Simulation summary

L10 PtPd (+1.5% biaxial strain in the (001) plane) was studied in PBE+SOC, where its DOS near E<sub>F</sub> (about ±0.2 eV) equals 1.634 states/eV per atom and its Fermi velocity averaged over the Fermi surface equals 3.083 10⁵ m/s. Mg<sub>4</sub>AlNbO<sub>8</sub> in #82 (+1.12% shear strain between [001] and [100]) was studied in MACE-MPA-0+D3(BJ) (machine-learned potential), where its E<sub>strain</sub> equals 0.233 meV atom⁻¹ and its shear stress σ<sub>s</sub> equals 0.520 GPa. Within DFT (PBE), TiS<sub>2</sub> in #186 (remark: doubtful: it includes the strain energy of another functional's geometry) is found to have an E<sub>form</sub> of -1.36 eV/atom. Measurements on TiS2 (P-3m1) find a formation enthalpy of -407 kJ/mol (powder, thermochemical tables of Kubaschewski et al.). L10 NiFe in P4/mmm was studied in DFT (PBEsol), where its E<sub>form</sub> equals -0.05 eV/atom.